BaCeCo2O6 [P4/mmm] by r2SCAN (remark: doubtful) -> net magnetic moment μ 0.32 μB per atom
C5H4Br2OS2 [C2/c], at 3 GPa by r²SCAN+D3(BJ) -> orientationally averaged effective hole mass (harmonic average) 0.796 m_e
TaCo4Cu [F-43m] by PET-OMat-S (machine-learned potential) -> VRH shear modulus G 78.50 GPa, Young's modulus E in the Hill approximation 207.1 GPa, elastic constant C11 281.4 GPa, elastic constant C12 145.4 GPa, elastic constant C44 86.41 GPa, Poisson's ratio νH in the Hill approximation 0.319
Sc2Se3 [Fddd], +1.5% uniaxial strain parallel to [001] by PBEsol -> mean atomic volume 23.4 Å³ per atom
1T-VTe2 by rev-vdW-DF2 -> a 3.617 angstrom, lattice parameter c 6.550 angstrom, crystallographic density Dx 6.851 g/cm³, mean nearest-neighbour (NN) spacing 2.694 angstrom, shortest Te–neighbor distance in the first coordination shell 2.694 angstrom, maximum first-shell bond length around tellurium 2.694 angstrom; vs measured: a = 3.689, c = 6.405 Å (CdI2 type)
Pb2ZrSnO6 [Pmm2], +1% biaxial strain in the (001) plane by SevenNet-l3i5+D3(BJ) (machine-learned potential) -> total energy per atom referenced to zero strain 2.239 meV per atom, ⟨σ∥⟩ (tension positive) 2.455 GPa
VOF [P41212] by PBEsol -> electronic density of states near the Fermi level (within about 0.4 eV) 0.642 states/eV per atom, spin polarization near EF 99.98 %, VRH shear modulus G 57.15 GPa, Young's modulus E in the Hill approximation 153.8 GPa, elastic constant C11 186.1 GPa, elastic constant C12 143.1 GPa
TiW2AlC2 [P63/mmc], (0001) in-plane biaxial strain of +3% by SevenNet-l3i5 (machine-learned potential) -> mean atomic volume 12.8 Å³ per atom
BaAg2As2 [I4/mmm], at 1 GPa by LDA -> mean atomic volume 21.7 Å³ per atom; vs measured: BaAg2As2 (I4/mmm) at ambient pressure: volume 23.02 Å³/atom (295 K, diffraction)
CaAl2P2 [P63/mmc] by MACE-MPA-0 (machine-learned potential) (remark: without LO-TO splitting) -> highest optical phonon frequency at Γ 403 cm^-1
Bi2TeI [R-3m], (0001) in-plane biaxial strain of -0.8% by r²SCAN+D3(BJ) -> strain along the (0001) plane normal 1.006 %
Ti2BiSb3 [Fmm2], (001) in-plane biaxial strain of +0.5% by GAM -> electronic density of states near the Fermi level (within about 0.2 eV) 0.470 states/eV per atom, total energy per atom referenced to zero strain 0.107 meV per atom, ⟨σ∥⟩ (tension positive) 0.847 GPa